Crystal & Symmetry & Case & Method & Remark & Volume [Å³/atom] & observed \\
\hline
AuLi₂Sb & F4̄3m & +2.4% strain applied along the [111] axis & LAK & - & 19 & unstrained AuLi2Sb (F-43m): volume 16.71 Å³/atom (diffraction) \\
D019 AlTi₃ & - & - & DFT (r2SCAN) & - & 17 & volume 16.72 Å³/atom (300 K, diffraction) \\
TiYZr₂ & P3m1 & -1% (0001) biaxial strain & DFT (PBE) & - & 23 & - \\
Al₃As₄B & R3m & - & DFT-LDA & - & 20 & - \\
PbTi2SnSe6 & P4/mmm & - & DFT (PBE) & - & 25 & - \\
Ag₃Au₂Zr₃ & Pmm2 & - & DFT (PBEsol) & - & 18 & - \\
Ge₂SbTa & R3m & - & DFT-LDA & - & 20 & - \\
Hf2VCo & P4/mmm & - & DFT (PBEsol) & - & 16 & - \\
inverse perovskite AlCSc₃ & - & - & DFT (PBEsol) & - & 18 & - \\
Al₃As₂P & P3m1 & - & PET-OMAD-S (machine-learned potential) & - & 22 & - \\
Pb3GeSn2 & Imm2 & +1.5% biaxial strain in the (010) plane & MACE-MPA-0 (machine-learned potential) & - & 37 & - \\
MoS₄W & P6̄m2 & +2% (0001) biaxial strain & GFN1-xTB (tight binding) & doubtful: it relaxed to a cell whose proportions differ from the given one's by over 8% & 18 & - \\
C₂HfSi & R3m & +1.5% strain applied along the [11̄00] axis & PET-OMat-S (machine-learned potential) & - & 13 & - \\
CSi7 & Pm & -1.5% uniaxial strain along [100] & GFN1-xTB (tight binding) & - & 19 & - \\
HfZr2TiO8 & Amm2 & - & DFT (PBEsol) & - & 11 & - \\
HfW3Mo2N6 & P-3m1 & -2% biaxial strain in the (0001) plane & MACE-MPA-0 (machine-learned potential) & - & 10 & - \\
BrFLiRb & R3m & - & RPBE & - & 27 & - \\
WSeTe & P63mc & - & PET-OMat-S+D3(BJ) (machine-learned potential) & - & 22 & - \\
Pd2LiBi & P4/mmm & P4/mmm order with 33% unlike pairs & DFT (PBEsol) & - & 17 & - \\
HfPRu & P6̄2m & - & rev-vdW-DF2 & - & 15 & - \\
monoclinic AlNbO4 & C2/m & -1% uniaxial strain along [001] & CHGNet 0.3.0 (machine-learned potential) & - & 12 & - \\
Hg₂SSe & P3m1 & - & optB88-vdW & - & 29 & - \\
MnZn & Pm-3m & - & DFT (PBE) & - & 13 & volume 14.47 Å³/atom (diffraction) \\
O₂PbSn & Pma2 & +2% (001) biaxial strain & DFT-LDA & - & 18 & - \\